1. K2Ti2F4BrCl3 in I4mm, no. 107: DFT-LDA (remark: doubtful: it includes the strain energy of another functional's geometry) ΔEf -2.81 eV atom⁻¹
2. Ti3NbPd2 in P4/mmm, no. 123: PET-OMat-S (machine-learned potential) GH 37.16 GPa, isotropic Young's modulus in the Voigt–Reuss–Hill (VRH) scheme 102.6 GPa, elastic stiffness c11 171.1 GPa, elastic stiffness c12 149.7 GPa, elastic stiffness c13 111.7 GPa, elastic stiffness c33 206.0 GPa
3. B4PAsSb2 in Amm2, no. 38, +1.5% equibiaxial strain in (010): B3LYP theoretical minimum direct band gap 1.952 eV
4. Co7Ge in Fm-3m, no. 225: MACE-MPA-0 (machine-learned potential) frequency of the lowest Γ-point optical mode (negative values denote imaginary frequencies) 104.7 1/cm
5. Nb3Zn2In in P4/mmm, no. 123, in the Hf3Zn2In lattice: GGA-PBEsol theoretical Eg 0.00 eV
6. Lu2Y2GaN5 in R-3m, no. 166: HSE elastic stiffness c13 89.21 GPa, elastic stiffness c33 371.7 GPa, elastic stiffness c44 93.97 GPa, νH 0.302, vL (polycrystal) 5.902 km s⁻¹, vt (polycrystal) 3.141 km s⁻¹
7. Mg2AgZn2Hg in C2/m, no. 12, +2.25% equibiaxial strain in (001): WC (remark: without LO-TO splitting) highest optical phonon frequency at Γ 276 1/cm
8. W2Cu in Fmmm, no. 69: GGA-PBEsol theoretical Eg 0.00 eV
9. Ag3AuSe2 in R32, no. 155: r²SCAN (remark: without LO-TO splitting) highest optical phonon frequency at Γ 234 1/cm
10. LuMgNO in P4/mmm, no. 123: PET-OMat-S (machine-learned potential) volume per atom 12.0 Å^3/atom
11. ordered In0.25Ga0.25Al0.5N in I-4, no. 82, +3% equibiaxial strain in (001): GGA-PBEsol energy difference ΔE with respect to the unstrained lattice 13.59 meV atom⁻¹, avg. in-plane stress (+ = tension) 6.089 GPa
12. SnGe7Si4 in P1, -1.6% biaxial strain in the (001) plane: HSE theoretical Eg 0.83 eV
13. gamma-CuI, at 2 gigapascals: DFT-LDA νH 0.376, vL (polycrystal) 3.738 km s⁻¹, vt (polycrystal) 1.668 km s⁻¹, Debye temperature from elastic wave velocities 192.8 K [measured: CuI (F-43m) at ambient pressure: Debye temperature = 165 K (from elastic constants, from the elastic constants measured by Hanson et al.); CuI (zincblende, F-43m) at ambient pressure: longitudinal speed of sound = 2.797 km/s (single crystal, 300 K, Hill average of single-crystal constants, ultrasonic pulse)]
14. Ba3Si5 in P-62m, no. 189: WC DOS near EF (about ±0.2 eV) 0.363 states/eV per atom
15. NbRhBi in F-43m: PET-OMat-S (machine-learned potential) highest Γ-point phonon frequency of the simulation cell 180.1 1/cm
16. TaMo8 in I4/mmm, no. 139: MACE-MPA-0 (machine-learned potential) ΔEf -0.06 eV atom⁻¹
17. Ca2ScWS3O3 in P1, no. 1: r2SCAN+D3(BJ)-ATM volume per atom 17.0 Å^3/atom
18. ordered MgS0.25Te0.25Se0.5 in Amm2, no. 38: HISS hole effective mass (harmonic mean over directions) 0.496 m0, GH 17.68 GPa, isotropic Young's modulus in the Voigt–Reuss–Hill (VRH) scheme 47.32 GPa, highest Γ-point phonon frequency of the simulation cell 325.0 1/cm, formation energy referenced to the Amm2 phases of Mg4STe3 and Mg4SSe3 18.12 meV atom⁻¹, νH 0.338
19. Cs2S2O5 in P1: DFT-LDA (remark: doubtful) CBM effective mass 2.39 m0
20. Si5Se7 in C2/m, no. 12: r²SCAN (remark: doubtful: it relaxed to a cell whose proportions differ from the given one's by over 8%) ΔEf -0.12 eV atom⁻¹
21. MnCdZnO3 in P-3m1, no. 164, in the MgCdZnO3 lattice: HSE maximum site-projected spin moment 4.419 μB
22. Pd5Ge in C2/m: vdW-DF3-opt1 DOS near EF (about ±0.2 eV) 0.625 states/eV per atom
23. ordered In0.25Al0.5Ga0.25As0.5Sb0.5 in Pm, no. 6, +1.5% (010) biaxial strain, out-of-plane dimension fixed: PET-OMAD-S (machine-learned potential) frequency of the lowest Γ-point optical mode (negative values denote imaginary frequencies) 39.62 1/cm
24. Co2N in Pnnm, no. 58: HSEsol frequency of the lowest Γ-point optical mode (negative values denote imaginary frequencies) 177.8 1/cm
25. MnPt2Ga in Fm-3m, no. 225: PET-OMat-S (machine-learned potential) (remark: without LO-TO splitting) highest optical phonon frequency at Γ 200 1/cm
26. ordered Cd0.6Zn0.4S0.2Se0.8 in R3m, no. 160: r²SCAN volume per atom 25.6 Å^3/atom
27. HfIrBi in F-43m, no. 216, in the HfCoBi lattice: LDA (VWN) theoretical Eg 0.45 eV
28. D03 Fe3Ga in Fm-3m, no. 225, shear strain of +2.25% between the [001] and [110] directions: r²SCAN frequency of the lowest Γ-point optical mode (negative values denote imaginary frequencies) 184.2 1/cm
29. Ti4GaSn in C2/m, no. 12: HSE theoretical Eg 0.00 eV
30. antifluorite K2O in Fm-3m: r²SCAN frequency of the lowest Γ-point optical mode (negative values denote imaginary frequencies) 156.1 1/cm
31. Li2YAlO4 in I-42m, no. 121: evGW0@r2SCAN theoretical minimum direct band gap 7.794 eV
32. KInO2 in P63/mmc, no. 194, +2% (11-20) biaxial strain, out-of-plane dimension fixed: r2SCAN+D4 εs 10.3